Computed values

At the DFT-PBEsol level, beta-molybdenum diboride (+1% biaxial strain parallel to (0001)) shows a ρ0λ along c of 6.933 10⁻¹⁶ Ω m², an energy relative to the unstrained structure of 3.576 meV atom⁻¹ and a mean in-plane stress (negative in compression) of 6.152 GPa. At the PET-OMat-S (machine-learned potential) level, potassium lanthanum sulfide (R-3m) shows an average volume per atom of 29 A^3/atom. As measured, it has a volume of 28.79 Å³/atom (300 K, diffraction). According to DFT-PBEsol, α-cristobalite silicon(IV) oxide has a lattice parameter a of 5.046 Å, a c-axis lattice parameter of 7.036 Å, a density ρ of 2.228 g/cm3 and a mean NN distance of 1.620 Å. Measurements on SiO2 (P41212) find a = 4.97, c = 6.94 Å (low-cristobalite) and a density of 2.26 g/cm³ (cristobalite, X-ray density, phase in fly ash sintered at 1200 C, X-ray diffraction). According to rev-vdW-DF2, Ag2CuRu (P3m1) has a density of states within about 0.2 eV of the Fermi energy of 0.826 states/eV per atom and a ⟨vF⟩ of 4.002 10⁵ m/s. At the PET-OMAD-S (machine-learned potential) level, VNb2B6 (R-3m) shows an enthalpy of formation of -0.8 eV per atom. At the DFT-PBEsol level, ordered In0.5Al0.5P (P-4m2) shows a hole effective mass (harmonic mean over directions) of 0.249 m0. At the optB88-vdW level, Cd2CaAs2 (P-3m1) shows an average volume per atom of 25 A^3/atom. Measurements on it find a volume of 23.99 Å³/atom (diffraction). According to DFT-PBEsol, rocksalt scandium monophosphide (Fm-3m) has an average volume per atom of 18 A^3/atom. In experiments on it, the volume is 18.74 Å³/atom (diffraction). At the PET-OMAD-S (machine-learned potential) level, WGeC2 (P3m1) shows a Hill shear modulus of 68.16 GPa, an E_VRH of 183.7 GPa, a c11 of 304.9 GPa, a c12 of 141.8 GPa, a c13 of 133.4 GPa and a c33 of 387.5 GPa. At the DFT-PBE level, Ti2MoN3 (I4/mmm) (remark: doubtful: it includes the strain energy of another functional's geometry) shows an enthalpy of formation of -1.2 eV per atom. At the DFT-PBEsol level, IrRuSi2 (P4/mmm) shows a density of states within about 0.2 eV of the Fermi energy of 0.663 states/eV per atom and a ⟨vF⟩ of 3.464 10⁵ m/s. At the DFT (r2SCAN) level, Al2CuIr (P-6m2) (remark: doubtful) shows a ⟨vF⟩ of 4.992 10⁵ m/s.